Calculated properties

Q: What does DFT (PBEsol) give for Pb2ZrNbO6 (P4/mmm)?
A: The cell parameter a is 4.086 Å, the cell length c is 8.165 Å, the calculated density is 8.461 g/cm3, the mean distance to the closest neighbouring atom is 2.194 Å, the shortest O nearest-neighbour distance is 1.985 Å and the d_max from O to its first coordination shell is 2.097 Å.

Q: What does PBE+D3(BJ) give for stannous oxide (SnO) (Cmc2₁) (P = 1 GPa)?
A: The cell parameter a is 4.591 Å, the length of lattice vector b is 5.047 Å, the cell length c is 11.69 Å, the calculated density is 6.607 g/cm3, the mean distance to the closest neighbouring atom is 2.165 Å and the shortest Sn nearest-neighbour distance is 2.165 Å.
As measured, SnO (Cmc21) has a = 5, b = 5.72, c = 11.12 Å (diffraction, on the paper's own axes). As measured, SnO (tP4, P4/nmm) at ambient pressure has a density of 6.45 g/cm³.

Q: What does DFT (PBE) give for NbTaSe₃ (P2₁/m)?
A: The cell parameter a is 6.651 Å, the length of lattice vector b is 3.434 Å, the cell length c is 9.262 Å, the calculated density is 8.271 g/cm3, the mean distance to the closest neighbouring atom is 2.585 Å and the interaxial angle β in the conventional cell is 104.2 deg.

Task: estimate the DFT (PBEsol) result for D019 SnTi₃ (P6₃/mmc) (P = 12 GPa).
Answer: cell parameter a 5.675 Å, cell length c 4.582 Å, calculated density 6.816 g/cm3, mean distance to the closest neighbouring atom 2.804 Å, shortest Sn nearest-neighbour distance 2.831 Å and d_max from Sn to its first coordination shell 2.838 Å
When SnTi3 (DO19, P63/mmc) at ambient pressure is measured, a = 5.93, c = 4.77 Å. When SnTi3 (P63/mmc) at ambient pressure is measured, the density is 6 g/cm³.

Q: What does PBE+U give for AgCuCr3O7 (Fmmm)?
A: The cell parameter a is 5.736 Å, the length of lattice vector b is 11.21 Å and the cell length c is 16.50 Å.

Q: What does DFT (PBE) give for Ga₃PAs₂ (P3m1)?
A: The cell parameter a is 4.008 Å, the cell length c is 9.822 Å, the calculated density is 4.740 g/cm3 and the mean distance to the closest neighbouring atom is 2.435 Å.

Q: What does r2SCAN+D3(BJ) give for SnGeSe4 (P-3m1) (+1% biaxial strain in the (0001) plane)?
A: The cell parameter a is 3.750 Å, the cell length c is 12.23 Å, the calculated density is 5.655 g/cm3, the mean distance to the closest neighbouring atom is 2.649 Å, the shortest Se nearest-neighbour distance is 2.606 Å and the d_max from Se to its first coordination shell is 2.692 Å.

Task: estimate the DFT (PBE) result for SnIn₃Au₄ (Pmm2) (uniaxial strain ∥ [001]: -2.4%).
Answer: cell parameter a 3.833 Å, length of lattice vector b 4.386 Å, cell length c 10.48 Å, calculated density 11.79 g/cm3, mean distance to the closest neighbouring atom 2.801 Å and shortest Au nearest-neighbour distance 2.791 Å